Q: What does r²SCAN give for InCu (#194) (external pressure of 20 GPa)?
A: The volume is 15.9 Å³/atom.

Task: estimate the PET-OMat-S (machine-learned potential) result for Ta$_2$Nb$_3$N$_5$ (#187).
Answer: volume 11.0 Å³/atom

Task: estimate the Stillinger-Weber (force field) result for ZnHgSeTe (#156) (biaxially strained by +1.5% in the (001) plane).
Answer: volume 28.3 Å³/atom

Q: What does vdW-DF2 give for Ti$_2$NbTe$_2$ (#139)?
A: The volume is 24.6 Å³/atom.

Task: estimate the GFN1-xTB (tight binding) result for wurtzite silicon carbide (biaxially strained by -1.5% in the (11-20) plane).
Answer: volume 11.1 Å³/atom
In the lab, unstrained SiC (P63mc) shows a volume of 10.34 Å³/atom (diffraction).

Task: estimate the MACE-MPA-0 (machine-learned potential) result for Y6BiO12 (R-3) (-3% biaxial strain in the (11-20) plane).
Answer: volume 13.9 Å³/atom

Task: estimate the MACE-MPA-0 (machine-learned potential) result for NbVRu (#8).
Answer: volume 15.1 Å³/atom

Task: estimate the CAM-B3LYP result for RbScO2 (P63/mmc) (-2% uniaxial strain along [1-100]).
Answer: volume 14.5 Å³/atom
Experimentally, unstrained RbScO2 (P63/mmc) has a volume of 14.63 Å³/atom (diffraction).